α-Ga₂O₃ by CAM-B3LYP -> theoretical lowest direct band-gap energy E_dir 8.111 eV [experimental value: smallest direct gap 5.3 eV (α (corundum))]
rubidium yttrium indium bromide (RbYIn₂Br₆) (space group R3), same cell size and shape as RbYIn₂Cl₆ by HSE06 -> theoretical lowest direct band-gap energy E_dir 3.409 eV
ordered ZnS₀.₃₇₅Se₀.₆₂₅ (space group R3m) by HSE06 -> theoretical lowest direct band-gap energy E_dir 2.434 eV
C₂SiZr (space group P6₃mc), (0001) biaxial strain, ε = -1.5% by LDA -> theoretical lowest direct band-gap energy E_dir 0.791 eV
titanium platinum silicide (TiPtSi) (space group F-43m) by SCAN+rVV10 -> theoretical lowest direct band-gap energy E_dir 2.094 eV
magnesium carbide (Mg₂C) (space group Fm-3m), (110) biaxial strain, ε = +1.5% by AK13 -> theoretical lowest direct band-gap energy E_dir 1.748 eV
GaAlAs2 (space group P3m1) by r2SCAN -> theoretical lowest direct band-gap energy E_dir 1.197 eV
Cs₂O₂S₂W (space group C2/c), -2.25% biaxial strain parallel to (001), zero out-of-plane strain by HSE06 -> theoretical lowest direct band-gap energy E_dir 3.839 eV
strontium yttrium oxide (SrY₂O₄) (space group Cmcm), same cell size and shape as SrSc₂O₄ by HSEsol+SOC -> theoretical lowest direct band-gap energy E_dir 4.519 eV [experimental value: unstrained SrY2O4 (Pnma): band gap 6.1 eV (vacuum-ultraviolet reflectance)]
ordered MgS₀.₈Te₀.₂ (space group I-4m2), (001) biaxial strain, ε = +2% by r2SCAN+D3(BJ)-ATM -> theoretical lowest direct band-gap energy E_dir 2.721 eV
CsK₂RbSb₂Zn (space group R3m), same cell size and shape as CsRbK₂ZnAs₂ by HSE06 -> theoretical lowest direct band-gap energy E_dir 1.786 eV
Na2ThAu2Se4 (space group C2/m) by r2SCAN+SOC -> theoretical lowest direct band-gap energy E_dir 0.219 eV
CdHg2ZnS4 (space group Cm) by HSE06 -> theoretical lowest direct band-gap energy E_dir 1.315 eV
RbCdPO4 (space group I-4) by GW (G0W0 from r2SCAN) -> theoretical lowest direct band-gap energy E_dir 6.245 eV
ordered ZnSe₀.₄Te₀.₆ (space group I-4m2) by Hartree-Fock -> theoretical lowest direct band-gap energy E_dir 8.109 eV
strontium zinc fluoride (SrZn₂F₆) (space group P-31m), +2% [1-100] uniaxial strain, lateral dimensions fixed by optB88-vdW -> theoretical lowest direct band-gap energy E_dir 4.804 eV